DFT results

r²SCAN predicts that tetragonal CaHfO<sub>2</sub>Te (I4mm) (remark: doubtful: it includes the strain energy of another functional's geometry) has a ΔH<sub>f</sub> of -2.9 eV per atom.
MS2 predicts that rhombohedral Sr<sub>2</sub>PbAl<sub>3</sub>Ge<sub>3</sub>H<sub>3</sub> (R3) (remark: doubtful: it includes the strain energy of another functional's geometry) has a ΔH<sub>f</sub> of -0.3 eV per atom.
MACE-MPA-0 (machine-learned potential) gives SnPtSe4 (C2/m) (remark: doubtful: it includes the strain energy of another functional's geometry) a ΔH<sub>f</sub> of -0.3 eV per atom.
PET-MAD-S 1.6 (machine-learned potential) gives TiTaSi4 (P21/m) a ΔH<sub>f</sub> of -0.4 eV per atom.
r²SCAN gives tetragonal BaSrAlNbO<sub>6</sub> (I4/mmm) a ΔH<sub>f</sub> of -3.2 eV per atom.
LDA predicts that trigonal PtPBr (P3m1) (remark: doubtful: it includes the strain energy of another functional's geometry) has a ΔH<sub>f</sub> of -0.4 eV per atom.
PBE gives monoclinic TiNb<sub>5</sub>Cr<sub>2</sub>C<sub>4</sub> (Pm) (remark: doubtful: it includes the strain energy of another functional's geometry) a ΔH<sub>f</sub> of -0.4 eV per atom.
PBEsol predicts that monoclinic Al<sub>4</sub>B<sub>2</sub>O (Cm) has a ΔH<sub>f</sub> of -0.3 eV per atom.
PBEsol gives monoclinic calcium bromide chloride (CaBrCl) (P2/m) a ΔH<sub>f</sub> of -2.3 eV per atom.
PBE predicts that hexagonal TiSiC<sub>2</sub> (P6<sub>3</sub>mc) has a ΔH<sub>f</sub> of -0.1 eV per atom.
r²SCAN gives TiWO4 (Pc) a ΔH<sub>f</sub> of -2.6 eV per atom.
PBEsol predicts that wurtzite zinc(II) sulfide has a ΔH<sub>f</sub> of -0.8 eV per atom. As measured, ZnS (F-43m) has a formation enthalpy of -206.1 kJ/mol.
PET-OMAD-S+D3(BJ) (machine-learned potential) gives monoclinic SiSSe (Pc) a ΔH<sub>f</sub> of -0.6 eV per atom.
SevenNet-0+D3(BJ) (machine-learned potential) predicts that ferroelectric lithium metatantalate has a ΔH<sub>f</sub> of -2.8 eV per atom. Experiment gives it a formation enthalpy of -2.935 eV/atom (rhombohedral, powder, 298 K, oxide melt solution calorimetry with thermochemical cycle).
PET-OMAD-S (machine-learned potential) predicts that Sn4S2Te5Se (Pm) (remark: doubtful: it includes the strain energy of another functional's geometry) has a ΔH<sub>f</sub> of -0.2 eV per atom.
LDA predicts that PdSe2 (Pa-3) (remark: doubtful: it includes the strain energy of another functional's geometry) has a ΔH<sub>f</sub> of -0.3 eV per atom.
PBE+D3(BJ) predicts that rhombohedral Mg<sub>2</sub>AsI (R3m) (remark: doubtful: it includes the strain energy of another functional's geometry) has a ΔH<sub>f</sub> of -0.6 eV per atom.
r²SCAN predicts that a sheet of MoPI (P63mc) (1 layer) (remark: doubtful: it includes the strain energy of another functional's geometry) has a ΔH<sub>f</sub> of 0.1 eV per atom.
PBE gives hexagonal Ca<sub>3</sub>Ag<sub>3</sub>AsP<sub>2</sub> (P-62c) (remark: doubtful: it includes the strain energy of another functional's geometry) a ΔH<sub>f</sub> of -0.8 eV per atom.
PBEsol predicts that monoclinic Al<sub>3</sub>In<sub>3</sub>P<sub>4</sub>As<sub>2</sub> (Cm) has a ΔH<sub>f</sub> of -0.3 eV per atom.
SevenNet-0+D3(BJ) (machine-learned potential) predicts that triclinic Sn<sub>3</sub>Se<sub>4</sub>S<sub>2</sub> (P-1) has a ΔH<sub>f</sub> of -0.5 eV per atom.
PBE gives Na4Fe3ZnAs4 (Pmm2) a ΔH<sub>f</sub> of -0.3 eV per atom.
MS2 gives GeSi2 (C2/m) (remark: doubtful: it includes the strain energy of another functional's geometry) a ΔH<sub>f</sub> of 0.0 eV per atom.
PBE predicts that orthorhombic TiNbMo<sub>2</sub> (Imm2) has a ΔH<sub>f</sub> of -0.1 eV per atom.
PBE+D3(BJ) predicts that an isolated sheet of monoclinic BiSbSe<sub>2</sub>Te (P2/m) (1 monolayer) has a ΔH<sub>f</sub> of -0.2 eV per atom.
LAK gives hexagonal magnesium telluride (MgTe) (P6<sub>3</sub>mc) (remark: doubtful: it includes the strain energy of another functional's geometry) a ΔH<sub>f</sub> of -1.0 eV per atom. Experimentally, MgTe (phase not stated) has a formation enthalpy of -50 kcal/mol, or -1.08 eV/atom (298 K).
LDA gives orthorhombic TiGeSi (F222) (remark: doubtful: it includes the strain energy of another functional's geometry) a ΔH<sub>f</sub> of -0.5 eV per atom.
PBEsol gives rhombohedral Au<sub>6</sub>CdZrSe<sub>3</sub>S<sub>3</sub> (R3) a ΔH<sub>f</sub> of -0.3 eV per atom.
r2SCAN+rVV10 gives an isolated sheet of rhombohedral GeIn<sub>2</sub>Te<sub>4</sub> (R-3m) (1 monolayer) a ΔH<sub>f</sub> of -0.2 eV per atom.
r2SCAN+D3(BJ)-ATM predicts that an isolated sheet of monoclinic YLuCl<sub>6</sub> (C2) (1 monolayer) has a ΔH<sub>f</sub> of -2.6 eV per atom.
PBE gives rhombohedral WSiC<sub>2</sub> (R3m) a ΔH<sub>f</sub> of 0.3 eV per atom.
r²SCAN predicts that monoclinic Zr<sub>2</sub>SnPtS<sub>8</sub> (C2/m) has a ΔH<sub>f</sub> of -1.1 eV per atom.